According to r2SCAN+rVV10, Ni3Bi2Se2 in C2/m has an E_f of -0.2 eV atom⁻¹.

According to DFT-r2SCAN, Fe6Zn2C in P4/mmm has an E_f of 0.1 eV atom⁻¹.

According to r2SCAN+rVV10, Ba2CuAg in R3m has an E_f of -0.1 eV atom⁻¹.

At the r2SCAN+rVV10 level, ScNiGe in Pnma shows an E_f of -0.9 eV atom⁻¹.

At the r2SCAN+U level, Na3NbO4 in Pmn21 shows an E_f of -2.5 eV atom⁻¹.

According to vdW-DF-cx, CuAlP2Se6 in R3 has an E_f of -0.3 eV atom⁻¹.

According to DFT-r2SCAN, Zn2SnSe4 in I-4 has an E_f of -0.6 eV atom⁻¹.

At the DFT-HSE06 level, IrSb2 in P21/c shows an E_f of -0.5 eV atom⁻¹.

According to HSEsol, Zn3PBr2Cl in Pm has an E_f of -0.8 eV atom⁻¹.

According to r2SCAN+U, melilite-type Ba2CoSi2O7 has an E_f of -3.0 eV atom⁻¹.

At the r2SCAN+rVV10 level, Ca3Au4 in R-3 shows an E_f of -0.8 eV atom⁻¹.

At the r2SCAN+rVV10 level, Ba3GaO in Pm-3m shows an E_f of -1.3 eV atom⁻¹.

At the DFT-r2SCAN level, Zn2SiSe4 in I-4 shows an E_f of -0.7 eV atom⁻¹.

According to DFT-r2SCAN, KReO4 in I41/a has an E_f of -2.1 eV atom⁻¹. Experimentally, KReO4 (I41/a) has a formation enthalpy of -264.02 kcal/mol (298 K).

According to DFT-r2SCAN, Ni3Sn-type LaAl3 has an E_f of -0.5 eV atom⁻¹. Experimentally, LaAl3 (P63/mmc) has a formation enthalpy of -176 kJ/mol, or -0.456 eV/atom (powder, direct calorimetry).

According to DFT-r2SCAN, Sm2Pd4Ga3 in Cmce has an E_f of -0.9 eV atom⁻¹.

According to DFT-r2SCAN, Mn5SiC in Cmcm has an E_f of -0.2 eV atom⁻¹.

According to DFT-r2SCAN, wurtzite CdO in P63mc has an E_f of -1.2 eV atom⁻¹. Experimentally, CdO (monteponite, Fm-3m) has a formation enthalpy of -61.7 kcal/mol (298 K).

According to DFT-r2SCAN, TiPtZn2 in F-43m has an E_f of -0.6 eV atom⁻¹.

At the DFT-HSE06 level, Al2Sn2O7 in C2/c shows an E_f of -2.2 eV atom⁻¹.

At the DFT-r2SCAN level, LiGaS2 in Pna21 shows an E_f of -1.2 eV atom⁻¹.

According to DFT-r2SCAN, Y4Ni3Ir in Pmm2 has an E_f of -0.5 eV atom⁻¹.

According to DFT-r2SCAN, Pm2S3 in R-3c has an E_f of -2.3 eV atom⁻¹.

According to DFT-HSE06, Cu2ZnSiTe2Se2 in C2 has an E_f of -0.4 eV atom⁻¹.

At the HSEsol level, spinel ZnSc2O4 shows an E_f of -3.2 eV atom⁻¹.

According to DFT-r2SCAN, SrMg9Al3 in C2/m has an E_f of -0.1 eV atom⁻¹.

At the DFT-r2SCAN level, Sc5ZrC4 in C2/m shows an E_f of -0.7 eV atom⁻¹.

At the DFT-r2SCAN level, Mg2Hg in Pnma shows an E_f of -0.2 eV atom⁻¹. Experiment gives Mg2Hg (phase not stated) a formation enthalpy of -79.9 kJ/mol (298 K, Knudsen effusion mass spectrometry).

At the DFT-r2SCAN level, Co2VSn in Fm-3m shows an E_f of -0.1 eV atom⁻¹.

According to HSEsol, Cu2S in P43212 has an E_f of -0.3 eV atom⁻¹. When Cu2S (phase not stated) is measured, the formation enthalpy is -79.5 kJ/mol.

At the r2SCAN+D4 level, Cd(OH)Cl in P-3m1 shows an E_f of -1.3 eV atom⁻¹. When Cd(OH)Cl (P63mc) is measured, the formation enthalpy is -498 kJ/mol (powder, 298 K, observed value from the National Bureau of Standards thermochemical tables).

According to r2SCAN+rVV10, Sc5Sb4S in I4/mmm has an E_f of -1.3 eV atom⁻¹.